Formula; Symmetry; Theory; Remark; Result; experiment
Ce3GaBr3; Pm-3m, No. 221; PET-OMat-S (machine-learned potential); -; volume per atom 31.7 Å³ per atom; volume = 30.92 Å³/atom (293 K, diffraction)
Li2CrO4; Cmcm; PBE; doubtful: it includes the strain energy of another functional's geometry; heat of formation -1.99 eV/atom; Li2CrO4 (R-3): formation enthalpy = -331.9 kcal/mol (298 K)